DFT results

Q: What does r2SCAN, of the electrons alone, at long wavelengths give for Rb<sub>2</sub>MgSiO<sub>4</sub> (space group I-4)?
A: The real part of the refractive index is 1.622 and the birefringence is 0.007.

Q: What does r2SCAN, of the electrons alone, at long wavelengths give for Ba<sub>7</sub>B<sub>16</sub>O<sub>31</sub> (space group C2)?
A: The real part of the refractive index is 1.624 and the birefringence is 0.142.

Task: estimate the r2SCAN, of the electrons alone result for BiSeI (space group P2<sub>1</sub>/m).
Answer: real part of the refractive index 2.946 and birefringence 0.760

When Bi2O3 (monoclinic, P21/c) is measured, the refractive index is 2.45 (at 589 nm, only one index listed).
Task: estimate the r2SCAN, of the electrons alone, at long wavelengths result for Bi<sub>2</sub>O<sub>3</sub> (space group P-42<sub>1</sub>c).
Answer: real part of the refractive index 2.391 and birefringence 0.028

Task: estimate the r2SCAN, of the electrons alone, at long wavelengths result for Bi2AlReO8 (space group Pm).
Answer: real part of the refractive index 1.885 and birefringence 0.120

Q: What does r2SCAN, of the electrons alone, at long wavelengths give for Na<sub>2</sub>MgF<sub>4</sub> (space group Pbam)?
A: The real part of the refractive index is 1.361 and the birefringence is 0.009.

Task: estimate the r2SCAN, of the electrons alone, at long wavelengths result for NaLiS (space group P4/nmm).
Answer: real part of the refractive index 1.899 and birefringence 0.014

Task: estimate the r2SCAN, of the electrons alone, at long wavelengths result for CaBeB<sub>2</sub>O<sub>5</sub> (space group I-4).
Answer: real part of the refractive index 1.509 and birefringence 0.038

Task: estimate the r2SCAN, of the electrons alone result for LiAlS<sub>2</sub> (space group I-42d).
Answer: real part of the refractive index 2.000 and birefringence 0.032

Task: estimate the r2SCAN, of the electrons alone, at long wavelengths result for KHfF<sub>5</sub> (space group Pnma).
Answer: real part of the refractive index 1.431 and birefringence 0.028

Task: estimate the LDA, of the electrons alone, at long wavelengths result for K<sub>2</sub>W<sub>4</sub>O<sub>13</sub> (space group P6).
Answer: real part of the refractive index 2.269 and birefringence 0.080

When PrScO3 (Pnma) is measured, the refractive index is 2.2 (film, ellipsometry at 400 nm).
Task: estimate the LDA, of the electrons alone, at long wavelengths result for PrScO<sub>3</sub> (space group Pnma).
Answer: real part of the refractive index 2.237 and birefringence 0.058

Q: What does r2SCAN, of the electrons alone, at long wavelengths give for LaBi3S6 (space group Pmn21)?
A: The real part of the refractive index is 3.246 and the birefringence is 0.342.

Q: What does r2SCAN, of the electrons alone give for TlBiSe<sub>2</sub> (space group R-3m)?
A: The real part of the refractive index is 3.960 and the birefringence is 0.143.

Q: What does r2SCAN, of the electrons alone, at long wavelengths give for CsSbB<sub>2</sub>O<sub>6</sub> (space group Pna2<sub>1</sub>)?
A: The real part of the refractive index is 1.726 and the birefringence is 0.074.

Task: estimate the r2SCAN, of the electrons alone, at long wavelengths result for Ba<sub>2</sub>NH (space group R-3m).
Answer: real part of the refractive index 2.526 and birefringence 0.132

Q: What does r2SCAN, of the electrons alone, at long wavelengths give for Sr<sub>3</sub>Ca<sub>2</sub>Au<sub>2</sub>O<sub>8</sub> (space group Fmmm)?
A: The real part of the refractive index is 2.080 and the birefringence is 0.156.

Task: estimate the r2SCAN, of the electrons alone, at long wavelengths result for KTlSe (space group P4/nmm).
Answer: real part of the refractive index 2.419 and birefringence 0.022

Task: estimate the HSE06, of the electrons alone, at long wavelengths result for Ca<sub>3</sub>WO<sub>6</sub> (space group P2<sub>1</sub>/c).
Answer: real part of the refractive index 1.948 and birefringence 0.033

Q: What does r2SCAN, of the electrons alone, at long wavelengths give for AgNbO<sub>3</sub> (space group R3c)?
A: The real part of the refractive index is 2.462 and the birefringence is 0.137.

Q: What does r2SCAN, of the electrons alone, at long wavelengths give for Dy3WO6(BO3) (space group P63)?
A: The real part of the refractive index is 2.030 and the birefringence is 0.029.

Task: estimate the r2SCAN, of the electrons alone, at long wavelengths result for NaLi3Zr2N4 (space group P3m1).
Answer: real part of the refractive index 2.633 and birefringence 0.338

Task: estimate the r2SCAN, of the electrons alone, at long wavelengths result for ScP3O8F2 (space group C2).
Answer: real part of the refractive index 1.416 and birefringence 0.039

Q: What does r2SCAN, of the electrons alone, at long wavelengths give for ordered Cs<sub>0.5</sub>Li<sub>0.5</sub>Cl (space group P4/nmm)?
A: The real part of the refractive index is 1.593 and the birefringence is 0.019.

As measured, TlI (Cmcm) has a refractive index of 2.72 (at 650 nm, 298 K).
Task: estimate the r2SCAN, of the electrons alone, at long wavelengths result for TlI (space group Cmcm).
Answer: real part of the refractive index 2.437 and birefringence 0.103

Q: What does r2SCAN, of the electrons alone give for AgTaO<sub>3</sub> (space group F-43m)?
A: The real part of the refractive index is 2.339 and the birefringence is 0.000.

Experimentally, BaAl2Si2O8 (C2/c) has a refractive index of 1.59 (celsian, at 589 nm, single listed value) and a size of the birefringence of 0.01 (celsian, at 589 nm).
Task: estimate the HSE06, of the electrons alone, at long wavelengths result for BaAl2Si2O8 (space group C2/c).
Answer: real part of the refractive index 1.574 and birefringence 0.011

Task: estimate the r2SCAN, of the electrons alone, at long wavelengths result for Cs<sub>2</sub>Na<sub>3</sub>(CN<sub>2</sub>)<sub>2</sub>(N<sub>3</sub>) (space group Fmmm).
Answer: real part of the refractive index 1.610 and birefringence 0.133

Q: What does r2SCAN, of the electrons alone give for FePTe (space group P2<sub>1</sub>/c)?
A: The real part of the refractive index is 4.517 and the birefringence is 0.289.

Q: What does r2SCAN, of the electrons alone, at long wavelengths give for RbScAs<sub>2</sub>O<sub>7</sub> (space group P2<sub>1</sub>/c)?
A: The real part of the refractive index is 1.688 and the birefringence is 0.035.

Task: estimate the r2SCAN, of the electrons alone result for LiBF<sub>4</sub> (space group Cmcm).
Answer: real part of the refractive index 1.348 and birefringence 0.005

Task: estimate the r2SCAN, of the electrons alone, at long wavelengths result for Cs<sub>2</sub>CaF<sub>4</sub> (space group I4/mmm).
Answer: real part of the refractive index 1.496 and birefringence 0.005